DFT results

PBEsol predicts that wurtzite CdTe in P6₃mc, no. 186 has a volume per atom of 34 Å³/atom. Experiment gives CdTe (F-43m) a volume of 34.01 Å³/atom (diffraction).
r²SCAN predicts that MgIrRhAl in F4̄3m, no. 216 has a volume per atom of 14 Å³/atom.
PBEsol predicts that BaSr₃Ni₄Si₄ in I4mm, no. 107 (3 GPa) has a volume per atom of 20 Å³/atom.
HSE06 gives La2Sc2Sn2N in I4/mmm a volume per atom of 24 Å³/atom.
HSE06 predicts that Ba₃Pd₃Zn₃GaSi₂ in Cm, no. 8 has a volume per atom of 24 Å³/atom.
AM05 gives BaIr in R3̄m, no. 166 (remark: doubtful) a volume per atom of 37 Å³/atom.
rVV10 gives GeO in Imm2, no. 44 a volume per atom of 20 Å³/atom.
PBEsol predicts that CsSeO₄ in P1̄, no. 2 has a volume per atom of 20 Å³/atom.